DFT results

compound	space group	system	measured	functional	remark	result
Na2Au	No. 140	-	-	GGA-PBEsol	-	E_form -0.22 eV per atom
KSrCO3F	P-6m2	-	optical gap = 6.36 eV (single crystal, UV transmission cut-off wavelength)	B3LYP	-	theoretical min. direct gap 6.062 eV
Sn2Si3CGe4	No. 44	-1% equibiaxial strain in (001)	-	GFN1-xTB (tight binding)	-	strain energy per atom 1.508 meV atom⁻¹; average in-plane stress (tensile positive) -1.063 GPa
ScYAlN3	P3m1	-	-	optB88-vdW	without LO-TO splitting	highest-frequency Γ mode without LO–TO splitting 654 cm^-1
Li2ZrMoO6	No. 146	under an applied pressure of 7.5 GPa	-	GGA-PBE	-	volumetric strain -6.261 %
HfTiO4	Pmn21	-	-	GGA-PBEsol	doubtful	harmonic average of the effective mass of holes over crystal directions 3.958 mₑ
Ti4Si3Ge	C2/m	-	-	DFT-LDA	-	theoretical energy gap 0.00 eV
CdZnTe2	R3m	-2% biaxial strain in the (0001) plane	-	bond-order (force field)	without LO-TO splitting	highest-frequency Γ mode without LO–TO splitting 233 cm^-1